Ag<sub>2</sub>ZnSiO<sub>4</sub> (Pc, monoclinic) ([001] axis strained uniaxially by -0.5%) was studied in HSE12, where its cell volume per atom equals 13.1 Å³ per atom. Measurements on unstrained Ag2ZnSiO4 (Pc) find a volume of 12.98 Å³/atom (diffraction). GaAlBP<sub>3</sub> (P3m1, trigonal) (pressure: 8 GPa) was studied in DFT-LDA, where its cell volume per atom equals 16.0 Å³ per atom. 3R-AgGaO<sub>2</sub> was studied in rMS-RPBEl, where its cell volume per atom equals 12.4 Å³ per atom. In the lab, AgGaO2 (Pna21) shows a volume of 13.59 Å³/atom (293 K, diffraction). Within GGA-PBEsol, HfAg (P2<sub>1</sub>/m, monoclinic) (remark: doubtful: it relaxed to a cell whose proportions differ from the given one's by over 8%) is found to have a cell volume per atom of 19.1 Å³ per atom.